DFT results

We ran r²SCAN on Ti6CuGa5 (space group Cmmm) and found that its bulk modulus K is 125 GPa.
When Nb2Co3Pt4 (space group C2/m) is calculated with r²SCAN, the bulk modulus K is 232 GPa.
When Ge2TeSe (space group Pm) is calculated with r2SCAN+rVV10, the bulk modulus K is 38 GPa. When Ge2TeSe (alloy, R3m) is measured, the bulk modulus is 43 GPa (synchrotron powder XRD in a diamond anvil cell).
We ran r²SCAN on Sc5Rh4Cu (space group P4/mmm) and found that its bulk modulus K is 136 GPa.